Computed values

| formula | symmetry | case | theory | result | measured |
|---|---|---|---|---|---|
| Al7 Ga1 Sb8 | P3m1 | - | r²SCAN | lattice parameter a 4.351 Å; cell parameter along the c axis 28.68 Å; crystal density 4.353 g/cc; average nearest-neighbor distance 2.670 Å | - |
| cubic double perovskite Sr2AlNbO6 | - | - | HSE06 | lattice parameter a 7.770 Å; crystal density 5.538 g/cc; average nearest-neighbor distance 2.086 Å; mean interatomic distance between strontium and its 12 nearest neighbouring atoms 2.747 Å | a = 7.779 Å (295 K, X-ray powder diffraction) |
| Ge1 Si3 | P-6m2 | biaxially strained by -1% in the (0001) plane | r²SCAN | lattice parameter a 3.827 Å; cell parameter along the c axis 12.82 Å; crystal density 3.204 g/cc; average nearest-neighbor distance 2.354 Å; shortest Si nearest-neighbour distance 2.347 Å; d_max from Si to its first coordination shell 2.409 Å | - |
| Ag1 Pd5 Se1 | P4/mmm | - | r²SCAN | lattice parameter a 4.004 Å; cell parameter along the c axis 7.071 Å; crystal density 10.53 g/cc; average nearest-neighbor distance 2.611 Å | - |
| V | Pm-3n | - | r²SCAN | lattice parameter a 4.769 Å; crystal density 6.238 g/cc; average nearest-neighbor distance 2.455 Å | V (bcc, Im-3m): density 6.1 g/cm³ |
| Pt5Al3 | Cmmm | - | r²SCAN | lattice parameter a 7.400 Å; lattice constant b 7.953 Å; cell parameter along the c axis 3.956 Å; crystal density 15.07 g/cc; average nearest-neighbor distance 2.603 Å | Pt5Al3 (Pbam): density 15.342 g/cm³ (X-ray) |
| Ni2 Pd1 Sn4 | R-3m | at a pressure of 16 GPa | r²SCAN | lattice parameter a 4.001 Å; cell parameter along the c axis 25.88 Å; crystal density 9.700 g/cc; average nearest-neighbor distance 2.525 Å; shortest Pd nearest-neighbour distance 2.557 Å; d_max from Pd to its first coordination shell 2.673 Å | - |
| GaBNAs | P-6m2 | -3% biaxial strain in the (0001) plane | HSE06+D3 | lattice parameter a 3.169 Å; cell parameter along the c axis 7.213 Å; crystal density 4.485 g/cc; average nearest-neighbor distance 1.830 Å; shortest B nearest-neighbour distance 1.830 Å; d_max from B to its first coordination shell 1.830 Å | - |
| Ge3 Pb1 Se2 Te2 | Cm | - | GGA-PBEsol | lattice parameter a 13.97 Å; lattice constant b 4.138 Å; cell parameter along the c axis 7.236 Å; crystal density 6.751 g/cc; average nearest-neighbor distance 2.764 Å; β (conventional cell) 99.70 deg | - |
| GaVO4 | Cmcm | - | r²SCAN | lattice parameter a 5.577 Å; lattice constant b 8.193 Å; cell parameter along the c axis 6.017 Å; crystal density 4.462 g/cc; average nearest-neighbor distance 1.747 Å | - |
| As1 Cu3 S2 Se2 | C2 | - | r²SCAN | lattice parameter a 12.01 Å; lattice constant b 5.404 Å; cell parameter along the c axis 5.419 Å; crystal density 5.138 g/cc; average nearest-neighbor distance 2.298 Å; β (conventional cell) 116.3 deg | - |
| Hf1 S1 Se1 | P3m1 | at a pressure of 0.5 GPa | r2SCAN+D3(BJ) | lattice parameter a 3.682 Å; cell parameter along the c axis 17.92 Å; crystal density 6.854 g/cc; average nearest-neighbor distance 2.594 Å; shortest S nearest-neighbour distance 2.537 Å; d_max from S to its first coordination shell 2.551 Å | - |
| orthorhombic GeS | Pnma | +1.6% uniaxial strain along [001] | r2SCAN+rVV10 | lattice parameter a 10.57 Å; lattice constant b 3.586 Å; cell parameter along the c axis 4.491 Å; crystal density 4.084 g/cc; average nearest-neighbor distance 2.419 Å; shortest S nearest-neighbour distance 2.419 Å | GeS (orthorhombic layered, Pnma): a = 10.494, b = 3.642, c = 4.305 Å (single crystal, 300 K, single-crystal XRD, on the paper's own axes); unstrained GeS (orthorhombic, Pnma): density 4.24 g/cm³ (single crystal, calculated from X-ray cell) |
| Fr1 Rb3 Te2 | P-4m2 | - | r²SCAN | lattice parameter a 6.161 Å; cell parameter along the c axis 8.711 Å; crystal density 3.689 g/cc; average nearest-neighbor distance 3.755 Å; mean interatomic distance between tellurium and its 8 nearest neighbouring atoms 3.773 Å | - |
| Al1 As4 B1 In2 | Amm2 | biaxially strained by +2.25% in the (001) plane | r²SCAN | lattice parameter a 4.080 Å; lattice constant b 8.155 Å; cell parameter along the c axis 11.31 Å; crystal density 5.003 g/cc; average nearest-neighbor distance 2.349 Å; shortest B nearest-neighbour distance 2.160 Å | - |
| Ag3 Na1 Se4 Zr1 | P-43m | biaxially strained by +2% in the (111) plane | r²SCAN | lattice parameter a 6.344 Å; crystal density 4.909 g/cc; average nearest-neighbor distance 2.644 Å; shortest Se nearest-neighbour distance 2.561 Å; d_max from Se to its first coordination shell 2.943 Å; strain along the (111) plane normal -2.670 % | - |